Calculated properties

At the DFT-r2SCAN level, Ti₂N₂IBr in Pmm2 shows an atomic volume of 20.3 Å^3/atom.
At the DFT-r2SCAN level, Hg6(AsO4)(BO3) in R3 shows a net magnetic moment μ of 0.00 Bohr magnetons per atom.
According to derived from harmonic phonons (r2SCAN+U, with PBEsol+U's Born charges), Li6AlCrO4F4 in P2/m has a harmonic volumetric phonon heat capacity ρc_v at 298 K calculated with r²SCAN+U of 3.81 MJ/(m³·K).
At the r2SCAN+rVV10 level, TlIn5S6 in P21/m shows a wavenumber of the softest optical phonon of 21 cm⁻¹ and a highest zone-centre phonon wavenumber with the longitudinal-optical (LO) correction of 331 cm⁻¹.
At the DFT-r2SCAN level, Na3MoN3 in Cc shows a heat of formation of -0.55 eV atom⁻¹.
According to time-dependent LDA, Be in Im-3m has a main peak position of the TDDFT energy-loss function of 18.8 eV.
According to DFT-r2SCAN, Y₃GaAlSi₄ in P3m1 has a r2SCAN logarithmically averaged phonon energy ħω_log of 16.3 meV, an intrinsic London penetration depth calculated with r²SCAN of 61 nm, an intrinsic coherence length ξ0 from r²SCAN of 93 nm, a r2SCAN superconducting gap anisotropy on the Fermi surface of 31 % and a r2SCAN-calculated λ × mean-squared phonon energy of 405 meV².
At the DFT-r2SCAN level, LaIr3Al2 in P6/mmm shows a heat of formation of -0.92 eV atom⁻¹.
In experiments on BiPO4 (P21/m), the density is 6.323 g/cm³. At the r2SCAN+rVV10 level, BiPO₄ in I4₁/a shows a crystallographic density Dx of 7.23 g/cm³, an energy above the lowest-energy combination of other phases of 37 meV atom⁻¹ and an E_coh per atom of 5.03 eV atom⁻¹.
At the DFT-r2SCAN level, SrLuAu₄ in P4/mmm shows a crystallographic density Dx of 13.35 g/cm³, an energy above the lowest-energy combination of other phases of 124 meV atom⁻¹, an E_coh per atom of 4.03 eV atom⁻¹ and a DOS at the Fermi level of 0.41 per eV per atom.
At the r2SCAN with spin-orbit coupling level, Bi₂Sb₂Te₂S in R-3m shows a signed inversion gap at the r2SCAN level (positive if normal, negative if inverted) of -1.20 eV.
At the DFT-r2SCAN level, NaTiO(PO4) in P21/c shows a net magnetic moment μ of 0.00 Bohr magnetons per atom.
According to DFT-HSE06, In₃AsTe₂I₂ in P3m1 has a calculated direct gap Eg^dir of 1.22 eV.
In the lab, NdTaO4 (M-type fergusonite, I2/a, C2/c) shows a static permittivity of 18.7 (ceramic, 300 K, infrared reflectivity fit). According to DFT-r2SCAN, NdTaO4 in P21 has a static dielectric constant of 35.3.
According to DFT-PBE, NbBi₄ in P4/mcc has a heat of formation of -0.02 eV atom⁻¹.
According to DFT-r2SCAN, MgCoSb in F-43m has a net magnetic moment μ of 0.00 Bohr magnetons per atom.